HSE06+D3 run on CuCdAuSiTe4 (Pc) finished: cell volume per atom = 27.9 Å³ per atom
r2SCAN+rVV10 run on TlNbO2F2 (Cm) finished: cell volume per atom = 15.9 Å³ per atom
DFT-r2SCAN run on Ca2La3GeAs2N (Cmcm) finished: cell volume per atom = 24.7 Å³ per atom
DFT-r2SCAN run on Hf3Mo (Fm-3m) finished: cell volume per atom = 20.1 Å³ per atom
DFT-r2SCAN run on NaSc2B2O2 (R-3m) finished: cell volume per atom = 11.0 Å³ per atom
r2SCAN+rVV10 run on RbErBeCl6 (P1), no spin finished: cell volume per atom = 27.0 Å³ per atom
DFT-PBEsol run on Li2Zn2InGa5As8 (Pmm2) finished: cell volume per atom = 21.3 Å³ per atom
r2SCAN+U run on CuNi3O4 (I4/mcm) finished: cell volume per atom = 9.2 Å³ per atom
DFT-r2SCAN run on BaPbTi2O6 (Amm2) finished: cell volume per atom = 12.8 Å³ per atom
DFT-r2SCAN run on Sc4Hf2Tc3Al3 (P4/mmm) finished: cell volume per atom = 18.2 Å³ per atom
HSE06+D3 run on CuHgTeBr (Pmma) finished: cell volume per atom = 27.9 Å³ per atom
r2SCAN+rVV10 run on Li3InSn2 (Cmcm) finished: cell volume per atom = 21.3 Å³ per atom
DFT-r2SCAN run on MgCdZn2As4 (P21) finished: cell volume per atom = 21.2 Å³ per atom
r2SCAN+rVV10 run on CsTl3Sn4TeS5 (P21) finished: cell volume per atom = 30.8 Å³ per atom
DFT-HSE06 run on Y2(CN2)3 (C2/m) finished: cell volume per atom = 12.8 Å³ per atom
DFT-r2SCAN run on MoSi12As6 (R-3), spin-restricted finished: cell volume per atom = 21.3 Å³ per atom
DFT-r2SCAN run on cinnabar-type HgSe (P3121) finished: cell volume per atom = 27.8 Å³ per atom; vs expt.: HgSe (F-43m): volume = 28.15 Å³/atom (diffraction)
DFT-r2SCAN run on LaPtTaO6 (P312) finished: cell volume per atom = 13.9 Å³ per atom
PBE0 run on YAcO3 (Pnma) finished: cell volume per atom = 15.9 Å³ per atom
DFT-r2SCAN run on HfZrCu (Fmmm) finished: cell volume per atom = 18.7 Å³ per atom
HSEsol run on TlMnIBr2 (Pnma) finished: cell volume per atom = 30.5 Å³ per atom
DFT-r2SCAN run on YPd3B (Pm-3m) finished: cell volume per atom = 15.8 Å³ per atom
DFT-HSE06 run on ZnSi2S (R3m) finished: cell volume per atom = 20.2 Å³ per atom
r2SCAN+rVV10 run on Tl5IBr8 (I-4) finished: cell volume per atom = 33.6 Å³ per atom
DFT-r2SCAN run on Sc2W3O12 (P213) finished: cell volume per atom = 19.5 Å³ per atom; vs expt.: Sc2W3O12 (Pbcn): volume = 18.19 Å³/atom (150 K, diffraction)
DFT-PBEsol run on Y4N3 (I-43m) finished: cell volume per atom = 16.8 Å³ per atom
DFT-r2SCAN run on K2LiVO4 (Pbca) finished: cell volume per atom = 17.8 Å³ per atom; vs expt.: K2LiVO4 (C2/m): volume = 15.24 Å³/atom (diffraction)
DFT-r2SCAN run on Sr2La3Sb3O14 (R-3m), spin-restricted finished: cell volume per atom = 14.5 Å³ per atom
r2SCAN+D4 run on CdSb2Se2S2 (Pnma) finished: cell volume per atom = 25.6 Å³ per atom
SCAN run on BaIr3Al4 (P4/mmm) finished: cell volume per atom = 18.4 Å³ per atom
DFT-r2SCAN run on rock-salt BaTe (Fm-3m) finished: cell volume per atom = 44.0 Å³ per atom; vs expt.: volume = 42.62 Å³/atom (diffraction)
DFT-r2SCAN run on HgZnSe2 (Pna21) finished: cell volume per atom = 25.9 Å³ per atom